Calculated properties

Compound, Symmetry, Case, experiment, Functional, Result
trigonal Li₅NaF₆, "P3̄m1, no. 164", -, -, r2SCAN, theoretical Eg (direct) 8.76 eV
orthorhombic KB₅C, "Pmc2₁, no. 26", -, -, PBE, theoretical Eg (direct) 1.28 eV
tetragonal Rb₂SbF₅, "I4mm, no. 107", -, -, HSE06, theoretical Eg (direct) 6.37 eV
tetragonal SnHgTl₂S₄, "I4̄2m, no. 121", -, -, HSE06, theoretical Eg (direct) 1.60 eV
Mg5CdS6, P3m1, -, -, r2SCANh, theoretical Eg (direct) 3.58 eV; volumetric mass density 2.56 g/cm^3; signed distance to the hull of all other phases (positive above) 22 meV atom⁻¹
orthorhombic GaZn₂CuSe₄, "Pmn2₁, no. 31", -, -, HSE06, theoretical Eg (direct) 1.88 eV
monoclinic NaAs₄O₆Br, "C2/m, no. 12", -, -, HSE06, theoretical Eg (direct) 4.55 eV
tetragonal Ag₅Cl₇, "I4/mmm, no. 139", -, -, HSE06, theoretical Eg (direct) 0.43 eV; volumetric mass density 4.17 g/cm^3; signed distance to the hull of all other phases (positive above) 60 meV atom⁻¹
cubic Mg₄Li₅SiAs₃, "P4̄3m, no. 215", -, -, HSE06, theoretical Eg (direct) 1.04 eV
CrSCl, Pmmn, -, -, r2SCAN+rVV10, theoretical Eg (direct) 1.02 eV
A-type Y₂O₃, "P3̄m1, no. 164", -, Y2O3 (Ia-3): band gap = 5.6 eV (approximate value), HSE06, theoretical Eg (direct) 6.10 eV
tetragonal Sr₂Cs₃H₇, "I4/mmm, no. 139", -, -, HSEsol, theoretical Eg (direct) 3.61 eV; volumetric mass density 3.36 g/cm^3; signed distance to the hull of all other phases (positive above) 29 meV atom⁻¹
brownmillerite In₂Sr₂O₅, "Ima2, no. 46", -, -, HSE06, theoretical Eg (direct) 2.30 eV
rhombohedral WPbBa₂O₆, "R3̄, no. 148", -, -, HSEsol, theoretical Eg (direct) 2.91 eV; volumetric mass density 8.08 g/cm^3; signed distance to the hull of all other phases (positive above) 70 meV atom⁻¹
K2PdCl4, P4/mmm, -, "optical gap = 1.83 eV (single crystal, 8 K, optical absorption), density = 2.67 g/cm³ (flotation)", HSE06+D3, theoretical Eg (direct) 3.16 eV; volumetric mass density 2.80 g/cm^3; signed distance to the hull of all other phases (positive above) -48 meV atom⁻¹
rhombohedral Bi₂Ge₃Te₆, "R3̄m, no. 166", -, band gap = 0.24 eV (0 K), HSE06, theoretical Eg (direct) 0.98 eV
tetragonal NbOCl₃, "P4̄2₁m, no. 113", no spin, -, r2SCAN+rVV10, theoretical Eg (direct) 3.22 eV
BaFe2O2S2, C2/m, -, -, HSE06, theoretical Eg (direct) 3.01 eV
trigonal Pb₂Sr₅S₂I₁₀, "P3m1, no. 156", -, -, r2SCAN+rVV10, theoretical Eg (direct) 1.61 eV
tetragonal CuAcOSe, "P4/nmm, no. 129", -, -, r2SCANh, theoretical Eg (direct) 2.43 eV; volumetric mass density 8.23 g/cm^3; signed distance to the hull of all other phases (positive above) -64 meV atom⁻¹
monoclinic Mo₃Ni₂K₈O₁₆, "C2, no. 5", -, -, r2SCAN+U, theoretical Eg (direct) 1.97 eV
orthorhombic Li₃NO₄, "Pmn2₁, no. 31", -, -, HSE06, theoretical Eg (direct) 7.68 eV
tetragonal CdRb₂SiTe₄, "I4̄2m, no. 121", -, -, HSE06, theoretical Eg (direct) 2.02 eV
orthorhombic InNa₃Cl₆, "Cmcm, no. 63", -, -, HSE06, theoretical Eg (direct) 5.08 eV